crystal  symmetry  case  theory  remark  result  lab value
Cu1 In2  P-3m1  -  WC  -  density of states within about 0.2 eV of the Fermi level 0.330 states/eV per atom; mean Fermi velocity 11.13 10⁵ m/s  -
Ge1 O4 Si1  Cmmm  +0.5% uniaxial strain along [100]  MACE-MPA-0 (machine-learned potential)  -  volume 8.9 Å³/atom  -
Mg1 Pb1 S2  P3m1  -  PET-OMat-S (machine-learned potential)  -  elastic constant C11 51.89 GPa; elastic constant C12 27.47 GPa; elastic constant C13 28.44 GPa; elastic constant C33 61.09 GPa; elastic constant C44 -9.30 GPa  -
Hf1 N2 Nb1  C2/m  -1.2% uniaxial strain along [100]  PET-OMat-S (machine-learned potential)  -  energy relative to the unstrained cell 2.101 meV/atom; uniaxial stress, positive in tension -4.862 GPa  -
Al1 C2 Cd1 Zr4  P-6m2  +1.5% biaxial strain in the (0001) plane, other dimensions held  PBE  -  mean distance to the nearest neighbour 2.523 Å; shortest distance from Cd to its first shell of neighbours 3.249 Å; longest distance from Cd to its first shell of neighbours 3.371 Å  -
C3 Si2 Ti1  P3m1  -  PET-MAD-S 1.6 (machine-learned potential)  without LO-TO splitting  top optical phonon 878 cm-1  -
Hf1 O8 Ti3  Cm  -  SevenNet-l3i5 (machine-learned potential)  -  volume 12.4 Å³/atom  -
O6 Si2 Ti1  C2  +1% biaxial strain in the (100) plane  PBE  -  volume 14.5 Å³/atom  -
O3 Sn1 Sr1  Imma  +1.5% biaxial strain in the (001) plane, other dimensions held  MACE-MPA-0+D3(BJ) (machine-learned potential)  -  energy relative to the unstrained cell 5.971 meV/atom; mean in-plane stress, positive in tension 4.556 GPa  -
As1 I3  R-3  +1.6% uniaxial strain along [1-100]  r²SCAN+D3(BJ)  doubtful  hole mass (harmonic mean over directions) 1.510 m_e  -
Mg1 O3 Si1  C2/m  +2.25% uniaxial strain along [010]  PBE  -  volume 10.5 Å³/atom  unstrained Mg1 O3 Si1 (Pbca): volume 10.42 Å³/atom (diffraction)
Al6 Ga1 N8 Sc1  Pm  -  PET-OMAD-S (machine-learned potential)  -  shear modulus (Hill average) 97.81 GPa; Young's modulus (Hill average) 249.8 GPa  -